Calculated properties

At the DFT (LDA) level, Ca2PdIn [#123] shows a volume of 22.9 Å³/atom.
At the DFT-PBEsol level, TaNiCu [#187] shows a resistivity times mean free path, ρλ (mean over directions) of 7.737 10⁻¹⁶ Ω m², a resistivity times mean free path, ρλ (in the basal plane) of 8.682 10⁻¹⁶ Ω m², a resistivity times mean free path, ρλ (along c) of 6.354 10⁻¹⁶ Ω m², a Poisson's ratio (Hill average) of 0.334, a longitudinal speed of sound in a polycrystal of 5.010 km/s and a transverse speed of sound in a polycrystal of 2.503 km/s.
At the DFT-PBEsol level, Sr3BiBr3 [#221] (remark: without LO-TO splitting) shows a highest zone-center phonon frequency of 155 cm-1.
At the LDA (VWN) level, Nb2Si [I4/mcm] shows a density of states within about 0.2 eV of the Fermi level of 0.702 states/eV per atom.
At the DFT-r2SCAN level, LaCuSi [#119] shows a density of states within about 0.2 eV of the Fermi level of 0.623 states/eV per atom, a Drude plasma energy (mean over directions) of 2.628 eV, a Drude plasma energy (in the basal plane) of 2.664 eV, a Drude plasma energy (along c) of 2.554 eV, a resistivity times mean free path, ρλ (mean over directions) of 22.89 10⁻¹⁶ Ω m² and a resistivity times mean free path, ρλ (in the basal plane) of 21.19 10⁻¹⁶ Ω m².
According to PET-OMAD-S (machine-learned potential), Ta2Hf3VC3 [#156] has a formation energy of -0.61 eV/atom.
At the DFT-HSE06 level, LiNbIrIn [#216] shows a calculated band gap of 1.13 eV.
At the PET-OMAD-S (machine-learned potential) level, InGa3Al3Sb7 [#160] shows a volume of 29.6 Å³/atom.
At the DFT-r2SCAN level, MgPbSn2Te4 [#10] shows a volume of 31.7 Å³/atom.
According to DFT-PBEsol, Sn2O3 [#14] has a formation energy of -1.50 eV/atom.
According to DFT (LDA), KAlSeTe [#24] (uniaxially strained by +2.4% along [010]) has a volume of 30.6 Å³/atom.
According to DFT-r2SCAN, BeHg4Se5 [I-4] (-2% biaxial strain in the (001) plane) (remark: doubtful: the gap is so narrow that the bands may be crossed or inverted) has a calculated smallest direct gap of 0.090 eV.
According to PET-OMat-S (machine-learned potential), Gd3RhZn2 [P4/mmm] has a lowest optical phonon at the zone centre (negative if imaginary) of 43.58 cm⁻¹.
At the DFT-PBEsol level, Hf2NbAlC4 [#47] shows a lowest optical phonon at the zone centre (negative if imaginary) of 67.59 cm⁻¹, an electron-phonon coupling constant λ of 0.334 and an electrons' mean free path at 300 K of 9.720 nm.
According to DFT-PBEsol, CuAgIn2S4 [#82] has a volume of 22.3 Å³/atom.
At the DFT-HSE06 level, Ta2W4Mo [#166] (uniaxially strained by -0.8% along [0001]) shows a density of states within about 0.2 eV of the Fermi level of 0.302 states/eV per atom, an energy relative to the unstrained cell of 0.899 meV/atom and a uniaxial stress, positive in tension of -2.271 GPa.
Measurements on unstrained Y2O3 (Ia-3) find a thermal conductivity of 12.8 W/(m K) (295 K). Measurements on unstrained Y2O3 (cubic, Ia-3) find a thermal conductivity of 14 W/(m K) (polycrystal, 300 K). According to DFT-PBEsol, hexagonal Y2O3 [#164] (uniaxially strained by +2.25% along [1-100]) has a lowest optical phonon at the zone centre (negative if imaginary) of 139.5 cm⁻¹, a mean lattice thermal conductivity at 300 K of 5.261 W/(m K), a lattice thermal conductivity along the c axis at 300 K of 5.305 W/(m K) and a mean lattice thermal conductivity at 300 K with a single isotope of each element of 5.263 W/(m K).
At the DFT (LDA) level, In2Al2PSb3 [#160] shows a density of states within about 0.2 eV of the Fermi level of 0.053 states/eV per atom.
At the DFT (LDA) level, HfTeHI [#8] shows a volume of 21.1 Å³/atom.
At the PET-OMat-S (machine-learned potential) level, Y4Hf3ZrPb4 [#12] shows a volume of 26.6 Å³/atom.
According to DFT (LDA), L12 PtNi3 ((110) biaxial strain, ε∥ = +2%, ε⊥ = 0) has a density of states within about 0.2 eV of the Fermi level of 1.782 states/eV per atom, a mean Fermi velocity of 2.371 10⁵ m/s, a spin polarisation near the Fermi level of -53.82 %, a largest spin moment on one atom of 0.609 μB, an energy relative to the unstrained cell of 15.65 meV/atom and a mean in-plane stress, positive in tension of 10.58 GPa.
According to vdW-DF2, In2AlGaTe4 [#5] (remark: doubtful: this method may have relaxed the cell to another structure than the given one) has a formation energy of -0.40 eV/atom.
According to MACE-MPA-0 (machine-learned potential), IrPtAl4 [#12] (remark: without LO-TO splitting) has a highest zone-center phonon frequency of 425 cm-1.
According to optB88-vdW, Si2N2O [#36] ((010) biaxial strain, ε∥ = -4.5%, ε⊥ = 0) has a calculated band gap of 5.86 eV.